{"formula": "Si9 Y4", "sg": "No. 174", "xc": "r2SCAN+rVV10", "volume [Å³ per atom]": 20.1}
{"formula": "layered perovskite LiLaTiO₄", "observed": "volume = 12.28 Å³/atom (diffraction)", "xc": "DFT-r2SCAN", "volume [Å³ per atom]": 12.3}
{"formula": "N10 Si8 Zn3", "sg": "No. 11", "xc": "DFT-r2SCAN", "volume [Å³ per atom]": 12.8}
{"formula": "Bi2 In4 S9", "sg": "No. 11", "observed": "volume = 23.40 Å³/atom (diffraction)", "xc": "HSE06+D3", "volume [Å³ per atom]": 22.4}
{"formula": "Sc2ZnS", "sg": "Cmcm", "xc": "DFT-r2SCAN", "volume [Å³ per atom]": 18.5}
{"formula": "Al1 Mn3", "sg": "No. 139", "xc": "DFT-r2SCAN", "volume [Å³ per atom]": 13.4}
{"formula": "La1 Mg1 O6 Pb1 Ta1", "sg": "No. 146", "xc": "DFT-r2SCAN", "volume [Å³ per atom]": 12.9}
{"formula": "InGaZrSn4O13", "sg": "C2/m", "xc": "DFT-HSE06", "volume [Å³ per atom]": 12.6}
{"formula": "Au3 N2 Ta6", "sg": "No. 12", "xc": "DFT-r2SCAN", "volume [Å³ per atom]": 15.4}
{"formula": "Al2 Ca1 Cu3", "sg": "No. 65", "xc": "DFT-r2SCAN", "volume [Å³ per atom]": 16.1}
{"formula": "O6 Te1 W1", "sg": "No. 148", "xc": "r2SCAN+U+rVV10", "volume [Å³ per atom]": 11.8}
{"formula": "Sr15Ti16TeO48", "sg": "Fmm2", "xc": "DFT-HSE06", "volume [Å³ per atom]": 11.9}
{"formula": "Pb1 S4 Se2 Sn1 Zr2", "sg": "No. 31", "xc": "r2SCAN+rVV10", "volume [Å³ per atom]": 24.8}
{"formula": "NaBaAgSiO4", "sg": "P212121", "xc": "DFT-r2SCAN", "volume [Å³ per atom]": 15.8}
{"formula": "Co1 P1 Se1", "sg": "No. 61", "xc": "DFT-r2SCAN", "volume [Å³ per atom]": 14.7}
{"formula": "Cu2 S7 Th3", "sg": "No. 14", "xc": "DFT-r2SCAN", "volume [Å³ per atom]": 24.1}
{"formula": "Be1 Cd1 S2", "sg": "No. 92", "xc": "r2SCAN+rVV10", "volume [Å³ per atom]": 19.6}
{"formula": "NbSb2", "sg": "C2/m", "observed": "volume = 22.35 Å³/atom (diffraction)", "xc": "DFT-r2SCAN", "volume [Å³ per atom]": 22.9}
{"formula": "Co2 Mn3 O8", "sg": "No. 212", "observed": "Co2 Mn3 O8 (Pmn21): volume = 10.16 Å³/atom (diffraction)", "xc": "r2SCAN+U", "volume [Å³ per atom]": 10.6}
{"formula": "ScHfGe", "sg": "I4/mmm", "xc": "DFT-r2SCAN", "volume [Å³ per atom]": 20.3}
{"formula": "Cu2 La1 Pd5", "sg": "No. 139", "xc": "DFT-r2SCAN", "volume [Å³ per atom]": 15.9}
{"formula": "Ge1 Mg2 Se3", "sg": "No. 164", "xc": "DFT-r2SCAN", "volume [Å³ per atom]": 21.3}
{"formula": "Re7CN2", "sg": "Amm2", "xc": "DFT-r2SCAN", "volume [Å³ per atom]": 11.8}
{"formula": "C2 Si1 Zr4", "sg": "No. 63", "xc": "DFT-r2SCAN", "volume [Å³ per atom]": 16.2}
{"formula": "Cd5 Hg1 Te6", "sg": "No. 157", "xc": "r2SCAN+rVV10", "volume [Å³ per atom]": 34.6}
{"formula": "Nb2Cu", "sg": "Fmmm", "xc": "DFT-r2SCAN", "volume [Å³ per atom]": 15.9}
{"formula": "Hf14Ru20Ga11", "sg": "I4/m", "xc": "DFT-r2SCAN", "volume [Å³ per atom]": 15.7}
{"formula": "Mg1 Pd2 Y1", "sg": "No. 225", "xc": "DFT-r2SCAN", "volume [Å³ per atom]": 18.9}
{"formula": "C1 Mo2 S2", "sg": "No. 63", "case": "non-spin-polarized", "xc": "DFT-r2SCAN", "volume [Å³ per atom]": 16.0}
{"formula": "Be2 Nd1 Pt3", "sg": "No. 65", "xc": "DFT-r2SCAN", "volume [Å³ per atom]": 16.0}
{"formula": "As1 O1 Sm1 Zn1", "sg": "No. 129", "xc": "DFT-HSE06", "volume [Å³ per atom]": 18.0}
{"formula": "CaTi3SiN2", "sg": "P4/nmm", "xc": "DFT-r2SCAN", "volume [Å³ per atom]": 14.7}